Benchmark for α-Mg2SiO4

Highest zone-center phonon (calculated without LO-TO splitting): calculated: r2SCAN0 1016 cm⁻¹; HSE06 990 cm⁻¹; r2SCAN 986 cm⁻¹; PBEsol 964.8 cm⁻¹; r2SCANh 998 cm⁻¹; r2SCAN+U 985 cm⁻¹ | measured: 987 cm⁻¹ (single crystal, infrared reflectivity); 975 cm⁻¹ (293 K, polarized Raman spectroscopy)
Band gap: calculated: an optimally tuned hybrid, on the r2SCAN structure 8.65 eV; HSE06 6.70 eV; PBEsol 4.71 eV; GW (G0W0@r2SCAN) 8.40 eV; r2SCAN+rVV10 5.64 eV; TPSS 4.94 eV; CAM-B3LYP, on the r2SCAN structure 10.03 eV; PBE 4.66 eV; LDA 4.59 eV; PBE0 7.44 eV; TASK 7.43 eV; DD-r2SCANH 8.98 eV; r2SCAN 5.66 eV; OFR2 4.96 eV | measured: 8.7 eV (forsterite, 300 K, normal-incidence specular reflectance); 7.8 eV (forsterite)
Lattice thermal conductivity at 300 K: calculated: Boltzmann equation in the hybrid HSE06, by the Boltzmann equation in HSE06 9.47 W/(m K); Boltzmann equation in r2SCAN+U 10.9 W/(m K); r2SCAN 11 W/(m K); Boltzmann equation in r2SCAN 10.86 W/(m K); Boltzmann equation in r2SCAN+rVV10 11.9 W/(m K) | measured: 0.034 W/(cm K), or 3.4 W/(m K) (thermal conductivity, forsterite, ceramic); 5.12 W/(m K) (thermal conductivity, forsterite, average over directions); 3 W/(m K) (thermal conductivity, forsterite, ceramic, approximate typical value); 3.3 W/(m K) (thermal conductivity, forsterite, ceramic)